Computed values

Calculations on trigonal Pt3Ga5Si in P3m1 with r²SCAN yield an average volume per atom of 17.1 A^3/atom. As measured, UCo3B2 (P6/mmm) has a volume of 10.89 Å³/atom (diffraction). Calculations on hexagonal UCo3B2 in P6/mmm with r²SCAN yield an average volume per atom of 10.7 A^3/atom. Experiment gives CsAlO2 (Fd-3m) a volume of 16.60 Å³/atom (diffraction). Calculations on orthorhombic cesium aluminate in Immm with r²SCAN yield an average volume per atom of 20.5 A^3/atom. Calculations on KBe2F5 in P321 with r²SCAN+rVV10 yield an average volume per atom of 12.5 A^3/atom.